Computed values

ZnGeAs2 (space group P-4m2) by r²SCAN+rVV10 -> average volume per atom 22.3 Å³/atom; vs expt.: ZnGeAs2 (I-42d): volume = 22.40 Å³/atom (diffraction)
Y2CN2O2 (space group P-3m1) by PBEsol -> average volume per atom 13.7 Å³/atom
CdBeSeTe (space group Pmm2), +0.5% uniaxial strain along [001] by rMS-RPBEl -> average volume per atom 25.9 Å³/atom
MgYAgCu (space group F-43m) by PET-OMat-S (machine-learned potential) -> average volume per atom 20.0 Å³/atom
GeS2 (space group Ibam) by r²SCAN+D3(BJ) -> average volume per atom 25.8 Å³/atom; vs expt.: GeS2 (I-42d): volume = 22.88 Å³/atom (diffraction)
SrGeN2 (space group I-42d) by r²SCAN+D3(BJ) -> average volume per atom 14.1 Å³/atom
LuMgNO (space group Pmma) by MACE-MPA-0 (machine-learned potential) -> average volume per atom 13.7 Å³/atom
Sc8Si5C (space group I-4) by HSE06 -> average volume per atom 18.6 Å³/atom